{"compound": "wurtzite ZnSe", "space_group": "P63mc", "system": "+1.5% uniaxial strain along [11-20]", "measured": "unstrained ZnSe (P63mc): volume = 22.39 Å³/atom (diffraction)", "method": "r2SCAN meta-GGA", "average volume per atom [Å^3/atom]": 23}
{"compound": "plutonium triiodide", "system": "nanosheet", "method": "GGA-PBEsol", "remark": "doubtful", "workfunction [eV]": 5.2}
{"compound": "BaZrN2", "space_group": "R-3m", "system": "+1.6% biaxial strain in the (10-10) plane, other dimensions held", "method": "r2SCAN meta-GGA", "E(ε) − E(0) [meV/atom]": 8.927, "average in-plane stress (tensile positive) [GPa]": 5.671}
{"compound": "TiV3SSe7", "space_group": "Pm", "method": "r2SCAN+D3(BJ)", "magnetic moment [Bohr magnetons per atom]": 0.3}
{"compound": "CuFeBi", "space_group": "P4/nmm", "system": "+1.6% uniaxial strain along [001], other dimensions held", "method": "PBEsol+SOC", "magnetic moment [Bohr magnetons per atom]": 0.8}
{"compound": "Ti3Pd2PtGe2Si", "space_group": "Amm2", "system": "+2% uniaxial strain along [001]", "method": "DFT-LDA", "mean density of states in a window of roughly ±0.2 eV centred on EF [states/eV per atom]": 0.536}
{"compound": "Ca5PdCd4", "space_group": "P4/mmm", "method": "GGA-PBEsol", "formation enthalpy [eV per atom]": -0.4}
{"compound": "PtSn2Ta2S10", "space_group": "P-3m1", "method": "r2SCAN+D3(BJ)", "average volume per atom [Å^3/atom]": 21}
{"compound": "BaPbSn2O6", "space_group": "Amm2", "system": "-0.5% biaxial strain in the (001) plane", "method": "PET-OMat-S (machine-learned potential)", "average volume per atom [Å^3/atom]": 14}
{"compound": "Co4Pd3Ni3", "space_group": "P3m1", "system": "+2% uniaxial strain along [11-20]", "method": "HSE06 hybrid DFT", "magnetic moment [Bohr magnetons per atom]": 1.2}
{"compound": "SrSnS2", "space_group": "R-3m", "method": "PET-OMAD-S (machine-learned potential)", "formation enthalpy [eV per atom]": -1.3}
{"compound": "Fe5Tl", "space_group": "P4/mmm", "method": "PET-OMat-S (machine-learned potential)", "remark": "without LO-TO splitting", "highest-frequency Γ mode without LO–TO splitting [cm⁻¹]": 256}
{"compound": "Sn5SSe3Te", "space_group": "I4mm", "system": "-2% uniaxial strain along [001]", "method": "PET-OMAD-S (machine-learned potential)", "average volume per atom [Å^3/atom]": 26}
{"compound": "Zr2VAl3", "space_group": "R-3m", "system": "spins alternating (0001) planes", "method": "GGA-PBEsol", "mean density of states in a window of roughly ±0.4 eV centred on EF [states/eV per atom]": 0.781, "maximum local spin moment [μB]": 1.282, "relative energy vs. FM start [meV per V atom]": -46.94}
{"compound": "Fe4Ni2GaGe", "space_group": "P-4m2", "method": "MACE-MPA-0 (machine-learned potential)", "lowest zone-center optical phonon frequency (negative if imaginary) [cm⁻¹]": 90.91}
{"compound": "Mn2Co2Pd2GaAl", "space_group": "P-4m2", "method": "GGA-PBEsol", "average volume per atom [Å^3/atom]": 13}
{"compound": "MoPd3", "space_group": "R-3m", "method": "AM05", "mean density of states in a window of roughly ±0.2 eV centred on EF [states/eV per atom]": 1.046, "average band velocity magnitude at EF [10⁵ m/s]": 3.764}
{"compound": "MnCo3Al2", "space_group": "P-3m1", "method": "PET-OMat-S (machine-learned potential)", "bulk modulus B [GPa]": 181}
{"compound": "CuAl8", "space_group": "I4/mmm", "system": "+2% biaxial strain in the (001) plane, other dimensions held", "method": "HSE06 hybrid DFT", "mean density of states in a window of roughly ±0.2 eV centred on EF [states/eV per atom]": 0.302, "average in-plane stress (tensile positive) [GPa]": 4.101}
{"compound": "MgCu5S5Se", "space_group": "P3m1", "method": "SevenNet-l3i5 (machine-learned potential)", "lowest zone-center optical phonon frequency (negative if imaginary) [cm⁻¹]": 28.36}
{"compound": "La4AsTe7", "space_group": "P-4m2", "method": "GGA-PBEsol", "unit-cell edge length a [Å]": 4.407, "c [Å]": 18.40, "D_calc [g/cm3]": 7.081, "mean nearest-neighbour distance [Å]": 3.200}
{"compound": "HfZrV2Se8", "space_group": "P2/m", "system": "at 3 GPa", "method": "r2SCAN+D3(BJ)", "magnetic moment [Bohr magnetons per atom]": 0.2}
{"compound": "LiNaSO4", "space_group": "I-4", "method": "MACE-MPA-0 (machine-learned potential)", "modulus of rigidity (Hill average) [GPa]": 13.59, "E_Hill [GPa]": 36.34, "C11 [GPa]": 58.14, "C12 [GPa]": 27.42, "C13 [GPa]": 29.28, "C33 [GPa]": 47.29}
{"compound": "VMn3Se6", "space_group": "R-3", "system": "+1.6% biaxial strain in the (0001) plane", "method": "OFR2", "magnetic moment [Bohr magnetons per atom]": 1.4}
{"compound": "SnSc6Te10", "space_group": "R-3m", "system": "+1.5% biaxial strain in the (0001) plane", "method": "HSE06+D3", "out-of-plane strain normal to (0001) [%]": -0.883}
{"compound": "MnIrCoSn", "space_group": "F-43m", "system": "+2% uniaxial strain along [110]", "method": "GGA-PBEsol", "mean density of states in a window of roughly ±0.2 eV centred on EF [states/eV per atom]": 0.274, "average band velocity magnitude at EF [10⁵ m/s]": 5.934, "spin polarization near EF [%]": 86.81, "maximum local spin moment [μB]": 3.414, "E(ε) − E(0) [meV/atom]": 3.228, "σ (uniaxial, tension positive) [GPa]": 3.746}
{"compound": "CuSnF6", "space_group": "P-31c", "method": "PBEsol+DMFT", "calculated VBM–CBM gap [eV]": 6.0}
{"compound": "NbPt3S8", "space_group": "P-3m1", "method": "v2-sregTM", "mean density of states in a window of roughly ±0.4 eV centred on EF [states/eV per atom]": 0.189}
{"compound": "Co4PtCu", "space_group": "Pmm2", "method": "r2SCAN meta-GGA", "formation enthalpy [eV per atom]": 0.0}
{"compound": "Zr4AgIn3", "space_group": "P4/mmm", "method": "r2SCAN+SOC", "average volume per atom [Å^3/atom]": 21}
{"compound": "Al2CS", "space_group": "I-42d", "method": "r2SCAN meta-GGA", "calculated lowest direct bandgap [eV]": 2.067}
{"compound": "CrPt", "space_group": "P4/mmm", "system": "-2% uniaxial strain along [001]", "method": "PET-OMat-S (machine-learned potential)", "average volume per atom [Å^3/atom]": 13}